Calculated properties

* ZrCu (space group Pm-3m, No. 221): EAM (force field) volume 16.2 Å³/atom
* RbOH (space group Cmcm), +2% biaxial strain in the (001) plane, other dimensions held: PBE0@PBE calculated band gap 5.23 eV
* Sb2Sn2O7 (space group Fd-3m, No. 227): r²SCAN calculated band gap 2.38 eV
* Sn3SiSe8 (space group C2/m): HSE06 calculated band gap 0.00 eV
* PtSn3S6Se2 (space group Cm, No. 8), 3 GPa: PBE+D3(BJ) calculated band gap 0.46 eV
* Ta5C6 (space group P63/mcm): PET-OMAD-S (machine-learned potential) (remark: without LO-TO splitting) top optical phonon 750 cm-1
* AlIn3P4 (space group Pm, No. 6), using the In3AlAs4 cell parameters: PBEsol hole mass (harmonic mean over directions) 0.127 m_e
* AgLi2Sb (space group Cmcm, No. 63), +2.4% biaxial strain parallel to (001), zero out-of-plane strain: LDA lowest optical phonon at the zone centre (negative if imaginary) 25.58 cm⁻¹
* ZnAgLa2Sb4 (space group P-4m2, No. 115), -3% biaxial strain parallel to (001), zero out-of-plane strain: PBE density of states within about 0.2 eV of the Fermi level 0.215 states/eV per atom, energy relative to the unstrained cell 25.83 meV/atom, mean in-plane stress, positive in tension -5.286 GPa
* K3Sb (space group P63/mmc, No. 194): PBE+D3(BJ) volume 42.1 Å³/atom; vs observed: volume 42.02 Å³/atom (diffraction)
* PbZrSr2O6 (space group Fm-3m, No. 225): HSE06@PBE calculated smallest direct gap 4.576 eV
* SnGe2Te3 (space group P3m1): PBEsol lattice constant a 4.240 Å, lattice constant c 10.67 Å, density 6.466 g/cm³, mean distance to the nearest neighbour 2.908 Å